DFT results

PBEsol gives InGa3P4 [P-4m2] an elastic constant C13 of 58.16 GPa, an elastic constant C33 of 123.9 GPa, an elastic constant C44 of 58.68 GPa, a Poisson's ratio (Hill average) of 0.256, a Vickers hardness (empirical estimate) of 6.973 GPa and a longitudinal speed of sound in a polycrystal of 5.688 km/s. PBEsol gives Ti2RuMo [P4/mmm] an elastic constant C13 of 134.3 GPa, an elastic constant C33 of 342.7 GPa, an elastic constant C44 of 75.21 GPa, a Drude plasma energy (mean over directions) of 6.749 eV, a Drude plasma energy (in the basal plane) of 6.932 eV and a Drude plasma energy (along c) of 6.367 eV. r²SCAN predicts that HfTaC2 [P4/mmm] has an elastic constant C13 of 120.3 GPa, an elastic constant C33 of 647.8 GPa, an elastic constant C44 of 203.5 GPa, a Drude plasma energy (mean over directions) of 6.703 eV, a Drude plasma energy (in the basal plane) of 6.542 eV and a Drude plasma energy (along c) of 7.013 eV. When unstrained SnO2 (P42/mnm) is measured, the C13 is 156 GPa (single crystal, ultrasonic pulse superposition), the C44 is 103.7 GPa (single crystal) and the Poisson's ratio is 0.29 (298 K). When unstrained SnO2 (cassiterite (rutile structure), P42/mnm) is measured, the C33 is 449.6 GPa (298 K). PBEsol predicts that rutile tin(IV) oxide ((001) in-plane biaxial strain of +0.75%) has an elastic constant C13 of 135.5 GPa, an elastic constant C33 of 404.6 GPa, an elastic constant C44 of 86.46 GPa, an energy relative to the unstrained cell of 1.071 meV/atom, a mean in-plane stress, positive in tension of 2.087 GPa and a Poisson's ratio (Hill average) of 0.293. In the lab, Tl (P63/mmc) shows a C13 of 29 GPa (single crystal, 300 K, ultrasonic pulse-echo), a C33 of 52.8 GPa (single crystal, 300 K), a C44 of 7.2 GPa (hexagonal, single crystal, 298 K) and a Poisson's ratio of 0.45 (α-Tl, hcp). PBEsol predicts that Tl [P63/mmc] has an elastic constant C13 of 29.40 GPa, an elastic constant C33 of 64.44 GPa, an elastic constant C44 of 9.87 GPa and a Poisson's ratio (Hill average) of 0.419. PBEsol gives ZrTaB2 [P4/mmm] an elastic constant C13 of 78.72 GPa, an elastic constant C33 of 492.7 GPa, an elastic constant C44 of 101.1 GPa, a Drude plasma energy (mean over directions) of 6.333 eV, a Drude plasma energy (in the basal plane) of 6.327 eV and a Drude plasma energy (along c) of 6.343 eV. PBEsol gives TaNbC2 [P-4m2] an elastic constant C13 of 182.2 GPa, an elastic constant C33 of 318.0 GPa, an elastic constant C44 of 79.98 GPa, a Drude plasma energy (mean over directions) of 5.650 eV, a Drude plasma energy (in the basal plane) of 5.702 eV and a Drude plasma energy (along c) of 5.545 eV. PBEsol predicts that calcium carbodiimide [R-3m] ((0001) in-plane biaxial strain of +1.6%) has an elastic constant C13 of 51.30 GPa, an elastic constant C33 of 194.3 GPa, an elastic constant C44 of 7.19 GPa, an energy relative to the unstrained cell of 2.223 meV/atom, a mean in-plane stress, positive in tension of 1.688 GPa and a Poisson's ratio (Hill average) of 0.369. PBEsol predicts that InGaN2 [P3m1] ((0001) in-plane biaxial strain of +1.2%) has an elastic constant C13 of 88.05 GPa, an elastic constant C33 of 287.6 GPa, an elastic constant C44 of 61.66 GPa, an energy relative to the unstrained cell of 3.077 meV/atom, a mean in-plane stress, positive in tension of 3.467 GPa and a Poisson's ratio (Hill average) of 0.290. In the lab, BP (F-43m) shows a Poisson's ratio of 0.19 and a nanoindentation hardness of 26 GPa (polycrystal, load 0.5 N, Berkovich nanoindentation). PBEsol predicts that wurtzite BP [P63mc] has an elastic constant C13 of 28.32 GPa, an elastic constant C33 of 464.4 GPa, an elastic constant C44 of 133.7 GPa, a Poisson's ratio (Hill average) of 0.135, a Vickers hardness (empirical estimate) of 24.72 GPa and a longitudinal speed of sound in a polycrystal of 11.37 km/s. r2SCAN+D3(BJ) gives InGaAlP3 [P3m1] an elastic constant C13 of 44.57 GPa, an elastic constant C33 of 170.3 GPa, an elastic constant C44 of 40.19 GPa, a Poisson's ratio (Hill average) of 0.269, a Vickers hardness (empirical estimate) of 6.928 GPa and a longitudinal speed of sound in a polycrystal of 6.148 km/s. PBEsol gives Al3Ag [P4/mmm] an elastic constant C13 of 54.81 GPa, an elastic constant C33 of 169.4 GPa, an elastic constant C44 of 40.27 GPa, a Drude plasma energy (mean over directions) of 9.360 eV, a Drude plasma energy (in the basal plane) of 10.01 eV and a Drude plasma energy (along c) of 7.899 eV. PBEsol predicts that B2PSb [R3m] (-3% uniaxial strain along [0001]) has an elastic constant C13 of 57.74 GPa, an elastic constant C33 of 350.5 GPa, an elastic constant C44 of 104.9 GPa, an energy relative to the unstrained cell of 13.29 meV/atom, a uniaxial stress, positive in tension of -9.774 GPa and a Poisson's ratio (Hill average) of 0.186. Experimentally, ZnS (F-43m) at ambient pressure has a transverse speed of sound of 2.776 km/s (295 K, Voigt-Reuss-Hill average of measured elastic constants). Experimentally, ZnS (P63mc) at ambient pressure has a C13 of 50.9 GPa, a C33 of 140.8 GPa, a C44 of 28.6 GPa and a Poisson's ratio of 0.31 (single crystal). Experimentally, ZnS (sphalerite, F-43m) at ambient pressure has a longitudinal speed of sound of 5.38 km/s (isotropic polycrystal average). PBEsol predicts that wurtzite zinc monosulfide [P63mc] (under 5 GPa pressure) has an elastic constant C13 of 67.61 GPa, an elastic constant C33 of 173.4 GPa, an elastic constant C44 of 26.75 GPa, a Poisson's ratio (Hill average) of 0.352, a longitudinal speed of sound in a polycrystal of 5.676 km/s and a transverse speed of sound in a polycrystal of 2.709 km/s. PBEsol predicts that hexagonal tantalum diboride has an elastic constant C13 of 212.2 GPa, an elastic constant C33 of 479.3 GPa, an elastic constant C44 of 235.1 GPa, a Drude plasma energy (mean over directions) of 9.227 eV, a Drude plasma energy (in the basal plane) of 9.114 eV and a Drude plasma energy (along c) of 9.450 eV. Experimentally, Sc (P63/mmc) has a C13 of 29.4 GPa (single crystal), a C33 of 106.9 GPa (hcp, single crystal, 298 K), a C44 of 27.2 GPa (α, close-packed hexagonal, single crystal, 300 K), a Poisson's ratio of 0.279 (polycrystal, 295 K), a longitudinal speed of sound of 5.57 km/s (polycrystal, transducer transit time) and a transverse speed of sound of 3.07 km/s. PBEsol gives alpha-scandium an elastic constant C13 of 30.02 GPa, an elastic constant C33 of 106.2 GPa, an elastic constant C44 of 32.50 GPa, a Poisson's ratio (Hill average) of 0.251, a longitudinal speed of sound in a polycrystal of 5.721 km/s and a transverse speed of sound in a polycrystal of 3.300 km/s. PBEsol predicts that NiCuAl2 [P4/mmm] has an elastic constant C13 of 131.8 GPa, an elastic constant C33 of 186.8 GPa, an elastic constant C44 of 117.8 GPa, a Drude plasma energy (mean over directions) of 6.635 eV, a Drude plasma energy (in the basal plane) of 6.872 eV and a Drude plasma energy (along c) of 6.131 eV. PBEsol gives CuRu3 [P4/mmm] an elastic constant C13 of 225.2 GPa, an elastic constant C33 of 345.5 GPa, an elastic constant C44 of 191.3 GPa, a Drude plasma energy (mean over directions) of 7.114 eV, a Drude plasma energy (in the basal plane) of 7.851 eV and a Drude plasma energy (along c) of 5.340 eV. Experiment gives BN (P63mc) a Knoop hardness of 34 GPa (wurtzite (w-BN)) and a longitudinal speed of sound of 16000 m/s (wurtzite, orientational average, inelastic X-ray scattering). Experiment gives BN (cubic, F-43m) a Poisson's ratio of 0.12. PBE gives wurtzite boron nitride an elastic constant C13 of 58.71 GPa, an elastic constant C33 of 1015 GPa, an elastic constant C44 of 330.7 GPa, a Poisson's ratio (Hill average) of 0.118, a Vickers hardness (empirical estimate) of 57.86 GPa and a longitudinal speed of sound in a polycrystal of 16.01 km/s. PBEsol predicts that TiSi3C4 [P-4m2] ((001) in-plane biaxial strain of +1%) has an elastic constant C13 of 134.7 GPa, an elastic constant C33 of 321.1 GPa, an elastic constant C44 of 84.77 GPa, an energy relative to the unstrained cell of 2.292 meV/atom, a mean in-plane stress, positive in tension of 3.482 GPa and a Poisson's ratio (Hill average) of 0.285. r²SCAN gives KTiS2 [P-3m1] an elastic constant C13 of 32.62 GPa, an elastic constant C33 of 138.7 GPa, an elastic constant C44 of 35.21 GPa, a Drude plasma energy (mean over directions) of 2.929 eV, a Drude plasma energy (in the basal plane) of 3.567 eV and a Drude plasma energy (along c) of 0.536 eV. Experiment gives CaMg2Sb2 (P-3m1) a longitudinal speed of sound of 4.33 km/s (polycrystal) and a transverse speed of sound of 2.716 km/s (polycrystal). PBEsol gives CaMg2Sb2 [P-3m1] an elastic constant C13 of 23.21 GPa, an elastic constant C33 of 69.21 GPa, an elastic constant C44 of 29.68 GPa, a Poisson's ratio (Hill average) of 0.235, a longitudinal speed of sound in a polycrystal of 4.475 km/s and a transverse speed of sound in a polycrystal of 2.633 km/s. PBEsol predicts that TaNbRu2 [P4/mmm] has an elastic constant C13 of 195.7 GPa, an elastic constant C33 of 350.9 GPa, an elastic constant C44 of 79.21 GPa, a Drude plasma energy (mean over directions) of 5.779 eV, a Drude plasma energy (in the basal plane) of 5.866 eV and a Drude plasma energy (along c) of 5.603 eV. PBEsol gives AlB2-type niobium diboride (under 4 GPa pressure) an elastic constant C13 of 209.0 GPa, an elastic constant C33 of 486.4 GPa, an elastic constant C44 of 251.7 GPa, a Poisson's ratio (Hill average) of 0.211, a longitudinal speed of sound in a polycrystal of 9.399 km/s and a transverse speed of sound in a polycrystal of 5.691 km/s.